Simulation summary

Within PBEsol, HfSi2C3 (space group P3m1) (remark: doubtful) is found to have a hole conductivity effective mass (directional harmonic mean) of 2.052 m₀.

Mo2InC (space group R3m, rhombohedral) was studied in PET-MAD-S 1.6 (machine-learned potential), where its Hill shear modulus equals 82.85 GPa, its Young's modulus (Voigt–Reuss–Hill average) equals 214.1 GPa, its elastic stiffness c11 equals 265.3 GPa, its elastic stiffness c12 equals 116.1 GPa, its elastic stiffness c13 equals 112.6 GPa and its elastic stiffness c33 equals 337.8 GPa.

Within LDA, Cu2TeI6 (space group R-3, rhombohedral) is found to have a conduction-band effective mass of 0.33 m₀.

CsClF6 (space group R-3, rhombohedral) was studied in LDA, where its average volume per atom equals 15 Å³ per atom.

α-SnO (space group P4/nmm) was studied in r2SCAN+D3(BJ), where its average volume per atom equals 17 Å³ per atom. When it is measured, the volume is 17.46 Å³/atom (diffraction).

Ru3Pt (space group Pm-3m, cubic) was studied in HSEsol, where its electronic DOS in a window of about ±0.2 eV centered on the Fermi energy equals 0.720 states/eV per atom and its Fermi velocity averaged over the Fermi surface equals 7.742 10⁵ m/s.

Within HSE12s, Be2SSe (space group P-4m2, tetragonal) (at a pressure of 4 GPa) is found to have an average volume per atom of 15 Å³ per atom.

gupeiite (Fe3Si) (uniaxial strain ∥ [001]: -1.6%) was studied in r2SCAN, where its density ρ equals 7.304 g/cc, its mean NN distance equals 2.436 Å, its shortest bond length from Si to its first coordination sphere equals 2.436 Å, its longest Si–X distance (X = first-shell neighbor) equals 2.436 Å and its average transverse strain equals 0.776 %. In experiments on unstrained Fe3Si (D0_3, Fm-3m), the density is 7.25 g/cm³ (from lattice parameters).

Dy2CuAu (space group Fm-3m, cubic) was studied in PBEsol+D3(BJ)+U, where its calculated band gap equals 0.0 eV.

Within PBEsol, MgInAlTe4 (space group I-4, tetragonal) is found to have an elastic stiffness c13 of 23.10 GPa, an elastic stiffness c33 of 38.30 GPa, an elastic stiffness c44 of 20.93 GPa, a ν_VRH of 0.280, a longitudinal wave speed c_L in a polycrystal of 3.012 km s⁻¹ and a v_t (polycrystal) of 1.664 km s⁻¹.

Within PBEsol, Pt5Al (space group P4/mmm) is found to have a formation energy per atom of -0.4 eV/atom.

Hf3Fe2Ni (space group P4/mmm, tetragonal) (uniaxial strain ∥ [100]: +2%) was studied in WC, where its electronic DOS in a window of about ±0.2 eV centered on the Fermi energy equals 0.850 states/eV per atom, its E(ε) − E(0) equals 4.262 meV per atom and its axial stress under uniaxial loading (tensile positive) equals 4.138 GPa.

Hf2S (space group P63/mmc) (-2.4% biaxial strain in the (10-10) plane) was studied in MACE-MPA-0 (machine-learned potential), where its average volume per atom equals 19 Å³ per atom.

B7AlN8 (space group P3m1, trigonal) was studied in PET-OMat-S (machine-learned potential), where its average lattice thermal conductivity at 300 K equals 221.7 W/(m·K), its 300 K lattice thermal conductivity (LTC) transverse to the c axis equals 289.2 W/(m·K), its κ_L along the c axis at 300 K equals 86.81 W/(m·K) and its Tr(κ_L)/3 at 300 K with zero isotopic mass variance equals 288.5 W/(m·K).

Within PBEsol, PtS (space group P42/mmc) (+1.5% shear strain between [110] and [001]) is found to have a softest optical mode frequency at q = 0 (negative if unstable) of 107.7 cm⁻¹.

Hg2Cd4SeTe5 (space group P3m1, trigonal) was studied in PET-MAD-S 1.6 (machine-learned potential), where its average volume per atom equals 34 Å³ per atom.

Within optB88-vdW, BeHg3Te2S2 (space group Cmm2, orthorhombic) is found to have an electronic DOS in a window of about ±0.4 eV centered on the Fermi energy of 0.102 states/eV per atom.

Within PET-OMat-S (machine-learned potential), LaFeF6 (space group Fm-3m) (-1.6% biaxial strain in the (110) plane) is found to have an E(ε) − E(0) of 3.773 meV per atom and a mean in-plane normal stress in the tension-positive convention of -1.956 GPa.

Ca3GeO (space group Imma) was studied in r2SCAN, where its a equals 6.647 Å, its b lattice parameter equals 9.404 Å, its lattice constant c equals 6.672 Å, its density ρ equals 3.327 g/cc, its mean NN distance equals 2.506 Å and its average bond length from Ca to its 2 closest atoms equals 2.363 Å. In experiments on it, a = 6.676, b = 9.441, c = 6.676 Å (single crystal, 100 K, single-crystal XRD, on the paper's own axes).

ZnTe (space group P-3m1, trigonal) was studied in rev-vdW-DF2, where its average volume per atom equals 28 Å³ per atom. Measurements on ZnTe (F-43m) find a volume of 28.08 Å³/atom (diffraction).

Ba2N2I (space group C2/c) was studied in PET-OMat-S (machine-learned potential), where its Hill shear modulus equals 16.13 GPa, its Young's modulus (Voigt–Reuss–Hill average) equals 40.94 GPa, its ν_VRH equals 0.269, its longitudinal wave speed c_L in a polycrystal equals 3.176 km s⁻¹, its v_t (polycrystal) equals 1.786 km s⁻¹ and its Debye temperature Θ_D from the average sound velocity equals 194.4 K.

Within HSE06, Fe2RuZn3 (space group P4/mmm, tetragonal) (remark: doubtful: the cell isn't fully relaxed) is found to have an electronic DOS in a window of about ±0.2 eV centered on the Fermi energy of 0.323 states/eV per atom, a spin polarization near the Fermi level of -29.21 % and a largest local magnetic moment (spin contribution) of 3.243 Bohr magnetons.

beta-Si3N4 (+0.5% equibiaxial strain in (0001)) was studied in HSE06, where its calculated E_g^dir equals 6.057 eV. Experiment gives unstrained Si3N4 (cubic spinel, Fd-3m) a band gap of 4.8 eV (powder, soft X-ray absorption and emission spectroscopy).

ZrTiSi (space group Fmmm, orthorhombic) was studied in r2SCAN, where its electron-phonon coupling constant λ equals 0.240 and its 300 K electron mean free path equals 7.733 nm.

K3F2Br (space group Immm, orthorhombic) (+4.5% [100] uniaxial strain, lateral dimensions fixed) was studied in PBEsol (remark: without LO-TO splitting), where its ω_max(Γ) equals 211 cm⁻¹.

Within r2SCAN, In2Te5 (space group I4/m, tetragonal) is found to have a Debye temperature Θ_D from the average sound velocity of 155.9 K.

Cs3LaSc2S6 (space group Cm, monoclinic) was studied in r2SCAN+rVV10, where its enthalpy of mixing ΔH_mix from the R3m end members CsScS2 and CsLaS2 equals 20.60 meV per atom.

Within HSE06, NaCl-type InAs (uniaxial strain ∥ [110]: -1.5%) (remark: without LO-TO splitting) is found to have an ω_max(Γ) of 119 cm⁻¹. Experimentally, unstrained InAs (F-43m) has a highest zone-centre phonon of 215 cm⁻¹ (polycrystal, far-infrared reflectivity).

Within LDA, Pb6HgSe3Te4 (space group R3m, rhombohedral) (remark: doubtful: it includes the strain energy of another functional's geometry) is found to have a formation energy per atom of -0.1 eV/atom.

Lu3Ag2Al (space group P-3m1, trigonal) was studied in r2SCAN, where its formation energy per atom equals -0.4 eV/atom.

Within HSE06, KAgGa2S4 (space group I-42m, tetragonal) is found to have a calculated band gap of 2.1 eV.

Within optPBE-vdW, HfTi2C3 (space group P-3m1) (at 15 GPa) is found to have an average volume per atom of 12 Å³ per atom.